Simulation summary

ferroelectric NaNO₂, (010) plane strained biaxially by +1%, remaining dimensions unchanged; HSE06@PBE; computed smallest direct gap 4.546 eV [expt.: unstrained NaNO2 (Imm2): optical gap = 3.22 eV (77 K, optical absorption onset)]
CsAu [Pm3̄m], under 4.5 GPa pressure; DFT (PBEsol); volume 30 Å³ per atom [expt.: CsAu (Pm-3m) at ambient pressure: volume = 38.60 Å³/atom (293 K, diffraction)]
half-Heusler TaFeSb; PET-OMAD-S (machine-learned potential); shear modulus (Hill average) 76.36 GPa; Young's modulus (Hill average) 197.8 GPa; elastic constant C11 300.1 GPa; elastic constant C12 91.30 GPa; elastic constant C44 61.81 GPa; Poisson's ratio (Hill average) 0.295
NiAl₅ [P4/mmm]; vdW-DF-C09; computed band gap 0.0 eV
HfZrTi₂N₂ [Amm2]; r2SCAN meta-GGA; volume 14 Å³ per atom
perovskite MgCNi₃, under 3 GPa pressure; DFT (PBEsol); computed band gap 0.0 eV [expt.: MgCNi3 (Pm-3m) at ambient pressure: band gap = 0 eV (a metal, no gap)]
rock-salt CaSe [Fm3̄m], -1% (001) biaxial strain; PET-OMat-S (machine-learned potential); energy relative to the unstrained cell 1.942 meV/atom; mean in-plane stress, positive in tension -1.190 GPa
Cu [Fm-3m]; r2SCAN meta-GGA; density of states within about 0.2 eV of the Fermi level 0.285 states/eV per atom; mean Fermi velocity 11.41 10⁵ m/s; Drude plasma energy (mean over directions) 9.261 eV; resistivity times mean free path, ρλ (mean over directions) 6.579 10⁻¹⁶ Ω m² [expt.: plasma energy = 8.7 eV (Drude fit with constant interband permittivity)]
antifluorite Mg₂Ge [Fm3̄m]; DFT (PBEsol); volume 21 Å³ per atom
Heusler TiPd₂Al [Fm3̄m]; PET-OMAD-S (machine-learned potential); volume 15 Å³ per atom
CaF₂ [Fm3̄m]; PET-OMat-S (machine-learned potential); mean lattice thermal conductivity at 300 K 6.930 W/(m K); mean lattice thermal conductivity at 300 K with a single isotope of each element 6.955 W/(m K) [expt.: thermal conductivity = 9.71 W/(m K) (298 K)]
GeO₂ [I4₁/amd]; DFT (PBEsol); density 5.508 g/cm³; mean distance to the nearest neighbour 1.878 Å; lattice constant a 3.722 Å; lattice constant c 9.106 Å; mean distance from the Ge site to its 6 nearest neighbours 1.895 Å [expt.: GeO2 (phase not stated): density = 4.28 g/cm³]
gamma-ZrH, [001], [100] shear strain component = +1.5%; r2SCAN meta-GGA; density of states within about 0.2 eV of the Fermi level 0.440 states/eV per atom; mean Fermi velocity 3.441 10⁵ m/s; Drude plasma energy (mean over directions) 3.907 eV; resistivity times mean free path, ρλ (mean over directions) 14.13 10⁻¹⁶ Ω m²; energy relative to the unstrained cell 0.578 meV/atom; shear stress 0.962 GPa
TiAgAl [I4mm]; r2SCAN meta-GGA; lowest optical phonon at the zone centre (negative if imaginary) 130.3 cm⁻¹
B2 RhAl [Pm3̄m]; r2SCAN meta-GGA; density of states within about 0.4 eV of the Fermi level 0.265 states/eV per atom; Drude plasma energy (mean over directions) 4.988 eV; resistivity times mean free path, ρλ (mean over directions) 17.31 10⁻¹⁶ Ω m²
chalcopyrite AgAlS₂; DFT (PBEsol); bulk modulus 75 GPa